Calculated properties

DFT (PBEsol) predicts that a (10-10) slab of NiCdSn2 (P-3m1, #164) (film thickness 3.7 Å) has an electron work function of 4.37 eV.
DFT (PBE) predicts that chalcostibite CuSbS2 (Pnma) has a calculated direct gap Eg,dir of 0.845 eV. In the lab, it shows a smallest direct gap of 1.45 eV (powder, diffuse reflectance).
hybrid DFT (HSE06) gives a two-dimensional crystal of ordered GaSe0.75S0.25 (remark: doubtful) an ionization energy of 6.50 eV.
HSEsol predicts that Bi2OS2 (P4/nmm, #129) has a calculated bandgap of 1.17 eV. Experiment gives it a band gap of 0.99 eV (tetragonal layered, CeOBiS2 type, powder, diffuse reflectance).
DFT (PBE) predicts that the (110) surface of MgO (Fm-3m) (9.0 Å film) has an ionization energy of 4.67 eV. Experimentally, MgO (Fm-3m) has an ionisation energy of 6.7 eV (MIES).
DFT (PBEsol) predicts that a Pb atom occupying a Ti lattice site (PbTi) (site 2 of 2) in ordered Hf0.25Ti0.75N (Cmmm, #65) (16.7% Pb doping) has an average DOS within approximately ±0.4 eV of the Fermi level of 0.498 states/eV per atom.
DFT (LDA) gives a (10-10) slab of CuSe (P63/mmc, #194) (film thickness 6.7 Å) (remark: doubtful: it includes the strain energy of another functional's geometry) a surface energy of 0.66 J m⁻².
DFT (PBEsol) predicts that TiTaSi4 (P21/m, #11) has a calculated bandgap of 0.00 eV.
RPBE gives cubic WC a volume of 10.6 A^3/atom. Experiment gives WC (P-6m2) a volume of 10.38 Å³/atom (diffraction).
r2SCAN+rVV10 gives a (0001) slab of In (P63/mmc, #194) (film thickness 8.3 Å) an average DOS within approximately ±0.2 eV of the Fermi level of 0.470 states/eV per atom.
DFT (PBEsol) gives ordered Mg1.5Zn0.5SO (Cmmm, #65) a volume of 13.7 A^3/atom.
optB88-vdW gives a neutral Cu-on-Al antisite (CuAl) in RuCuAl4 (P4/mmm, #123) (24-atom supercell) an average DOS within approximately ±0.4 eV of the Fermi level of 0.380 states/eV per atom.
PET-OMat-S (machine-learned potential) gives a (11-20) slab of ordered PbSe0.5Te0.5 (R-3m, #166) (film thickness 9.0 Å) a surface energy of 0.21 J m⁻².
DFT (r2SCAN) gives a (11-20) slab of NaSnP (P63mc, #186) (film thickness 7.9 Å) a surface energy of 0.62 J m⁻².
PET-OMat-S (machine-learned potential) predicts that Zr3NbTi4Si8 (Pmm2, #25) has a volume of 16.3 A^3/atom.
PBE0@PBE predicts that a neutral As-on-Al antisite (AsAl) (site 3 of 3) in ordered In0.4Al0.6As (Cm, #8) (30-atom supercell) has a calculated largest Eg near the Fermi energy of 1.450 eV and a calculated occupied-unoccupied gap of 1.450 eV.